formula	symmetry	case	theory	remark	result	measured
Sc5RuPd4	P4/mmm	-	r²SCAN	-	a 3.261 Å; unit-cell parameter c 16.47 Å; crystallographic density D<sub>x</sub> 7.123 g/cc; nearest-neighbor distance averaged over all atoms 2.816 Å	-
Al<sub>4</sub>InN<sub>2</sub>P<sub>3</sub>	#160	(0001)-plane biaxial strain: +2%	HSE06	-	a 3.714 Å; unit-cell parameter c 44.34 Å; crystallographic density D<sub>x</sub> 3.232 g/cc; nearest-neighbor distance averaged over all atoms 2.122 Å; d<sub>min</sub>(P–first shell) 2.313 Å; distance from P to its farthest first-shell neighbor 2.535 Å	-
Ag<sub>2</sub>SiS<sub>3</sub>	#36	-	HSE06	-	a 11.75 Å; b-axis length 7.029 Å; unit-cell parameter c 6.279 Å; crystallographic density D<sub>x</sub> 4.355 g/cc; nearest-neighbor distance averaged over all atoms 2.246 Å	Ag2SiS3 (monoclinic, P21/c): density 4.3988 g/cm³ (calculated from X-ray cell)
K<sub>3</sub>NaAg<sub>2</sub>SbBi	#6	ordered, space group Pm, 48% unlike pairs	HSE06	-	a 6.518 Å; b-axis length 6.191 Å; unit-cell parameter c 6.855 Å; crystallographic density D<sub>x</sub> 4.217 g/cc; nearest-neighbor distance averaged over all atoms 3.120 Å	-
Al<sub>3</sub>Fe<sub>5</sub>	#65	-	PBEsol	-	a 5.620 Å; b-axis length 7.970 Å; unit-cell parameter c 3.976 Å; crystallographic density D<sub>x</sub> 6.716 g/cc; nearest-neighbor distance averaged over all atoms 2.418 Å; d<sub>min</sub>(Fe–first shell) 2.401 Å	-
Co<sub>3</sub>AlRu<sub>3</sub>	#160	-1.2% uniaxial strain parallel to [0001]	PBEsol	not the ground state	a 2.639 Å; unit-cell parameter c 42.44 Å; crystallographic density D<sub>x</sub> 9.870 g/cc; nearest-neighbor distance averaged over all atoms 2.501 Å; d<sub>min</sub>(Al–first shell) 2.589 Å; distance from Al to its farthest first-shell neighbor 2.639 Å	-
HfSnPt2Se8	C2/m	-	r²SCAN+rVV10	-	a 23.90 Å; b-axis length 3.746 Å; unit-cell parameter c 6.564 Å; crystallographic density D<sub>x</sub> 7.742 g/cc; nearest-neighbor distance averaged over all atoms 2.597 Å; conventional-cell β 105.7 °	-
ordered Zr<sub>0.5</sub>Ti<sub>1.5</sub>B	#2	(100)-plane biaxial strain: -1.5%	r²SCAN	-	a 5.542 Å; b-axis length 5.444 Å; unit-cell parameter c 6.132 Å; crystallographic density D<sub>x</sub> 5.199 g/cc; nearest-neighbor distance averaged over all atoms 2.178 Å; d<sub>min</sub>(Zr–first shell) 2.455 Å	-
WMoZrO<sub>8</sub>	#8	-	PBEsol	-	a 9.714 Å; b-axis length 6.017 Å; unit-cell parameter c 6.344 Å; crystallographic density D<sub>x</sub> 4.528 g/cc; nearest-neighbor distance averaged over all atoms 1.810 Å; conventional-cell β 99.27 °	-
ordered Sc<sub>2</sub>S<sub>0.5</sub>Se<sub>2.5</sub>	#12	+2.4% uniaxial strain parallel to [100]	r²SCAN	-	a 17.03 Å; b-axis length 3.807 Å; unit-cell parameter c 7.694 Å; crystallographic density D<sub>x</sub> 4.174 g/cc; nearest-neighbor distance averaged over all atoms 2.643 Å; d<sub>min</sub>(Sc–first shell) 2.585 Å	-
Mg2Ni10As3P	C2	+1.5% biaxial strain in the (010) plane	r²SCAN	-	a 7.561 Å; b-axis length 8.813 Å; unit-cell parameter c 7.113 Å; crystallographic density D<sub>x</sub> 7.080 g/cc; nearest-neighbor distance averaged over all atoms 2.303 Å; d<sub>min</sub>(Ni–first shell) 2.178 Å	-
Cs3RbSn4Bi4	Cm	-3% uniaxial strain along [001]	r²SCAN	-	a 29.52 Å; b-axis length 4.672 Å; unit-cell parameter c 7.723 Å; crystallographic density D<sub>x</sub> 5.797 g/cc; nearest-neighbor distance averaged over all atoms 3.270 Å; d<sub>min</sub>(Rb–first shell) 3.807 Å	-
Zr2TiS2Se4	P3m1	+2% biaxial strain in the (0001) plane	r²SCAN+D3(BJ)	-	a 3.746 Å; unit-cell parameter c 17.86 Å; crystallographic density D<sub>x</sub> 4.671 g/cc; nearest-neighbor distance averaged over all atoms 2.618 Å; d<sub>min</sub>(S–first shell) 2.579 Å; distance from S to its farthest first-shell neighbor 2.580 Å	-
Pd<sub>2</sub>Nb	#71	+3% uniaxial strain parallel to [100]	r²SCAN	-	a 2.916 Å; b-axis length 3.839 Å; unit-cell parameter c 8.425 Å; crystallographic density D<sub>x</sub> 10.76 g/cc; nearest-neighbor distance averaged over all atoms 2.786 Å; d<sub>min</sub>(Pd–first shell) 2.786 Å	-
FeB	Cmcm	+1% uniaxial strain along [010]	PBEsol	doubtful	a 2.833 Å	FeB (Cmcm): a = 2.951, b = 7.564, c = 2.953 Å (powder, X-ray diffraction, on the paper's own axes)
Hf<sub>3</sub>Te<sub>2</sub>	#139	(001)-plane biaxial strain: +2.4%	r²SCAN+D3(BJ)	-	a 3.767 Å; unit-cell parameter c 17.92 Å; crystallographic density D<sub>x</sub> 10.33 g/cc; nearest-neighbor distance averaged over all atoms 2.962 Å; d<sub>min</sub>(Te–first shell) 2.959 Å; distance from Te to its farthest first-shell neighbor 2.972 Å	unstrained Hf3Te2 (I4/mmm): a = 3.684, c = 17.901 Å (cell quoted from ICSD entry 75936)